DFT results

At the HSE06 hybrid DFT level, a neutral K vacancy (V_K) (site 2 of 2) in K2S2O5 (space group P21/m, no. 11) (36-atom supercell) shows a theoretical largest gap near E_F of 4.171 eV, a theoretical ε(lowest unoccupied) − ε(highest occupied) of 0.000 eV, a total magnetic moment per cell of 1 μ_B and a maximum site-projected spin moment of 0.075 μ_B.

According to HSE06 hybrid DFT, a Mg-for-Al substitution (Mg_Al) (site 1 of 2) in In2Al3N5 (space group C2, no. 5) (sublattice concentration 1/9) has a theoretical largest gap near E_F of 2.107 eV, a theoretical ε(lowest unoccupied) − ε(highest occupied) of 0.409 eV, a total magnetic moment per cell of 1 μ_B and a maximum site-projected spin moment of 0.306 μ_B.

According to r2SCAN+D3(BJ), a neutral Ga vacancy (site 1 of 6) in Ga6P3As2Sb (space group Pm) (24-atom cell) (remark: doubtful) has a theoretical largest gap near E_F of 0.883 eV.

According to HSE06 hybrid DFT, a Ge-for-As substitution (Ge_As) (next to 4 Ga) in Ga4BAs5 (space group I-4, no. 82) (sublattice concentration 1/15) has a theoretical largest gap near E_F of 1.702 eV and a theoretical ε(lowest unoccupied) − ε(highest occupied) of 0.000 eV.

At the B1WC level, a Ge-for-O substitution (Ge_O) (site 1 of 2) in orthorhombic LaGaO3 (sublattice concentration 1/24) shows a theoretical largest gap near E_F of 2.895 eV and a theoretical ε(lowest unoccupied) − ε(highest occupied) of 2.895 eV. In the lab, undoped LaGaO3 (Pnma) shows a band gap of 4.4 eV.

At the HSE06 hybrid DFT level, a Cs-for-Rb substitution (Cs_Rb) (12-fold site) in Rb3ErP2O8 (space group P-3m1, no. 164) (Cs doping level: 16.7%) (remark: doubtful) shows a theoretical largest gap near E_F of 4.934 eV.

At the r2SCAN meta-GGA level, Si substituting for O in cubic BaZrO3 (space group Pm-3m) (16.7% Si) shows a theoretical largest gap near E_F of 0.350 eV and a theoretical ε(lowest unoccupied) − ε(highest occupied) of 0.000 eV. In experiments on undoped BaZrO3 (perovskite, Pm-3m), the band gap is 5.0 eV (powder, optical spectroscopy).

At the DFT-LDA level, Lu substituting for Sn in 1T-SnSe2 (space group P-3m1) (1 in 9) shows a theoretical largest gap near E_F of 0.221 eV and a theoretical ε(lowest unoccupied) − ε(highest occupied) of 0.000 eV. In the lab, undoped SnSe2 (P-3m1) shows a band gap of 1.02 eV.

At the HSE06 hybrid DFT level, Ga3Al5P5As3 (space group Cm, no. 8) shows a theoretical largest gap near E_F of 2.062 eV and a theoretical ε(lowest unoccupied) − ε(highest occupied) of 2.062 eV.

According to r2SCAN0, a Te-for-Se substitution (Te_Se) (site 7 of 9) in Hf5SSe9 (space group P1, no. 1) (sublattice concentration 1/18) has a theoretical largest gap near E_F of 1.955 eV and a theoretical ε(lowest unoccupied) − ε(highest occupied) of 1.955 eV.

According to HSE06+D3(BJ), a neutral H vacancy (V_H) in SrH2S2 (space group P-3m1, no. 164) (45-atom supercell) has a theoretical largest gap near E_F of 2.893 eV, a theoretical ε(lowest unoccupied) − ε(highest occupied) of 1.540 eV and a total magnetic moment per cell of 1 μ_B.

According to CAM-B3LYP+SOC, a neutral Ga-on-In antisite (Ga_In) (site 1 of 2) in In2GaAsSb2 (space group P-4m2, no. 115) (24-atom supercell) has a theoretical largest gap near E_F of 1.787 eV and a theoretical ε(lowest unoccupied) − ε(highest occupied) of 1.787 eV.

According to HSE06 hybrid DFT, a K-for-Ca substitution (K_Ca) in monoclinic CaGe2O5 (sublattice concentration 1/4) has a theoretical largest gap near E_F of 2.186 eV, a theoretical ε(lowest unoccupied) − ε(highest occupied) of 2.186 eV, a total magnetic moment per cell of 1 μ_B and a maximum site-projected spin moment of 0.799 μ_B.

According to HSE06 hybrid DFT, a Se-for-As substitution (Se_As) (site 3 of 3) in Al6P2As3Sb (space group P3m1, no. 156) (sublattice concentration 1/12) (remark: doubtful) has a theoretical largest gap near E_F of 0.718 eV.

At the DSH level, Al2O3 (space group Pbcn) shows a theoretical largest gap near E_F of 9.269 eV and a theoretical ε(lowest unoccupied) − ε(highest occupied) of 9.269 eV. Experiment gives Al2O3 (hR10, R-3c) a band gap of 8.7 eV (ceramic, >99% purity).

At the mBEEF level, a Sr-for-Bi substitution (Sr_Bi) (6-fold site) in BiNbO4 (space group P-1, no. 2) (Sr doping level: 25%) shows a theoretical largest gap near E_F of 2.312 eV and a theoretical ε(lowest unoccupied) − ε(highest occupied) of 0.117 eV. In the lab, BiNbO4 (P-1) shows an optical gap of 3.36 eV (at an unstated temperature, by diffuse reflectance, on a polycrystal).